Computed values

| formula | symmetry | system | method | atomic volume [A^3/atom] | observed |
|---|---|---|---|---|---|
| zinc-blende aluminum phosphide | F-43m, #216 | - | GFN1-xTB (tight binding) | 21.5 | - |
| AlB2-type tantalum diboride | P6/mmm, #191 | at a pressure of 2 GPa | PET-OMAD-S (machine-learned potential) | 9.0 | TaB2 (P6/mmm) at ambient pressure: volume = 8.93 Å³/atom (diffraction) |
| parascandolaite (potassium magnesium fluoride) | - | - | GGA-PBE | 13.3 | volume = 12.67 Å³/atom (diffraction) |
| Al1 As3 Ga2 | Imm2, #44 | - | GGA-PBEsol | 22.8 | - |
| Pb4TeSe3 | Pm-3m | - | GFN1-xTB (tight binding) | 27.2 | - |
| In3BSb4 | P-43m | - | PET-OMAD-S (machine-learned potential) | 29.6 | - |
| tetragonal diplatinum silicide | - | biaxially strained by +0.5% in the (001) plane | DFT-LDA | 15.2 | unstrained Pt2Si (I4/mmm): volume = 15.49 Å³/atom (diffraction) |
| V1 Zn3 | Pm-3m, #221 | at a pressure of 2 GPa | PET-OMAD-S (machine-learned potential) | 13.1 | V1 Zn3 (Pm-3m) at ambient pressure: volume = 14.24 Å³/atom (diffraction) |